{"formula": "Hf₃W₅N₈", "sg": "Pmm2", "xc": "GGA-PBEsol", "E_f [eV/atom]": -0.8}
{"formula": "In₄PAs₃", "sg": "Pmm2", "xc": "GGA-PBEsol", "polycrystalline shear modulus in the Voigt-Reuss-Hill approximation [GPa]": 27.02, "Hill-averaged Young's modulus [GPa]": 70.16, "Poisson's ratio (Voigt–Reuss–Hill average)": 0.298, "empirically estimated Vickers hardness [GPa]": 4.080, "isotropic aggregate VP [km s⁻¹]": 4.176, "S-wave velocity of the polycrystalline material [km s⁻¹]": 2.239}
{"formula": "AlB₄N₅", "sg": "R3m", "case": "-2% biaxial strain in the (10-10) plane", "xc": "GGA-PBE", "mh* (harmonic average over directions) [m_e]": 1.020}
{"formula": "CrNbS4", "sg": "Cmmm", "xc": "PET-OMat-S (machine-learned potential)", "cell volume per atom [Å3/atom]": 19}
{"formula": "NaBiO₃", "sg": "R3c", "case": "started as Cc", "xc": "SevenNet-0 (machine-learned potential)", "cell volume per atom [Å3/atom]": 14, "measured": "NaBiO3 (R-3): volume = 14.31 Å³/atom (diffraction)"}
{"formula": "CdZnTe₂", "sg": "P4̄m2", "xc": "DFT-LDA", "lowest zone-center optical phonon frequency (negative if imaginary) [1/cm]": 43.52}
{"formula": "AuCuIn", "sg": "F-43m", "xc": "GGA-PBEsol", "ρ [g/cm3]": 10.57, "average nearest-neighbor distance [Å]": 2.675, "lattice constant a [Å]": 6.178, "average distance from the Cu site to its 4 nearest neighbors [Å]": 2.675}
{"formula": "four-layer hexagonal BaRuO₃", "case": "+3% biaxial strain in the (0001) plane", "xc": "GGA-PBE", "calculated energy band gap [eV]": 0.0}
{"formula": "Ag₃Ga₃Sn₂", "sg": "Pmm2", "xc": "GGA-PBE", "cell volume per atom [Å3/atom]": 21}
{"formula": "GePH6F", "case": "sheet", "xc": "GGA-PBEsol", "remark": "doubtful", "mh* (harmonic average over directions) [m_e]": 4.932}
{"formula": "W₂C", "sg": "Pbcn", "case": "+0.8% uniaxial strain along [001]", "xc": "GGA-PBEsol", "lattice constant a [Å]": 4.692, "unit-cell parameter b [Å]": 6.041, "unit cell dimension c [Å]": 5.224, "ρ [g/cm3]": 17.03, "average nearest-neighbor distance [Å]": 2.101, "d_min(C–first shell) [Å]": 2.101, "measured": "W2C (Pbcn): a = 4.719, b = 6.017, c = 5.181 Å (single crystal, single-crystal X-ray diffraction, on the paper's own axes); unstrained W2C (hexagonal): density = 17.3 g/cm³ (theoretical (fully dense), approximate)"}
{"formula": "Al6PAs5", "sg": "Pm", "case": "-3% biaxial strain in the (001) plane", "xc": "GGA-PBEsol", "cell volume per atom [Å3/atom]": 22}
{"formula": "β-cristobalite SiO₂", "sg": "Fd3̄m", "case": "-2.4% uniaxial strain along [001]", "xc": "PBE+D3(BJ)", "calculated smallest direct gap [eV]": 6.224, "measured": "unstrained SiO2 (P42/mnm): optical gap = 8.75 eV (single crystal, 290 K, optical absorption threshold)"}
{"formula": "WTi3Si4", "sg": "Pm", "case": "-1% uniaxial strain along [100]", "xc": "PW91", "density of states within about 0.2 eV of the Fermi energy [states/eV per atom]": 0.566}
{"formula": "In₃GaPSb₃", "sg": "Amm2", "xc": "GGA-PBEsol", "cell volume per atom [Å3/atom]": 31}
{"formula": "AlBAs2", "sg": "P-6m2", "xc": "PBE+D3(BJ)", "cell volume per atom [Å3/atom]": 21}
{"formula": "Li2TiMoO6", "sg": "P4/mmm", "xc": "GGA-PBE", "E_f [eV/atom]": -2.2}
{"formula": "SnGe9", "sg": "Imm2", "case": "-3% biaxial strain in the (100) plane, other dimensions held", "xc": "r²SCAN", "strain energy per atom [meV/atom]": 25.87, "average of the two in-plane principal stresses (tension taken as positive) [GPa]": -5.910}
{"formula": "fluorite-type PtGa2", "sg": "Fm-3m", "case": "on the lattice of PtAl2", "xc": "r²SCAN", "average nearest-neighbor distance [Å]": 2.557, "average distance from the Ga site to its 4 nearest neighbors [Å]": 2.557}
{"formula": "t-ZrO₂", "case": "at 7.5 GPa", "xc": "GW (G0W0 from PBEsol)", "calculated smallest direct gap [eV]": 5.796, "measured": "ZrO2 (tetragonal, P42/nmc): smallest direct gap = 5.87 eV (film, nanostructure, 5 nm layers in Al2O3 nanolaminate, Al2O3 absorption subtracted, optical transmission and reflection)"}
{"formula": "Pb₂ZrSnO₆", "sg": "Amm2", "case": "-1% biaxial strain in the (100) plane", "xc": "r²SCAN", "mh* (harmonic average over directions) [m_e]": 0.681, "strain energy per atom [meV/atom]": 2.829, "average of the two in-plane principal stresses (tension taken as positive) [GPa]": -2.910}
{"formula": "MgAl₂O₄", "sg": "R3m", "case": "-1% biaxial strain in the (0001) plane", "xc": "GGA-PBE", "lattice constant a [Å]": 5.690, "unit cell dimension c [Å]": 14.27, "ρ [g/cm3]": 3.543, "average nearest-neighbor distance [Å]": 1.872, "d_min(O–first shell) [Å]": 1.822, "maximum first-shell bond length around oxygen [Å]": 2.055, "measured": "unstrained MgAl2O4 (spinel, Fd-3m): density = 3.6 g/cm³ (296 K)"}
{"formula": "Ga₂Al₂PAs₃", "sg": "P4̄m2", "case": "+1% biaxial strain in the (001) plane", "xc": "GGA-PBEsol", "remark": "doubtful", "static εr": 13}
{"formula": "AuAsP2S7", "sg": "C2", "xc": "SevenNet-l3i5+D3(BJ) (machine-learned potential)", "E_f [eV/atom]": -0.2}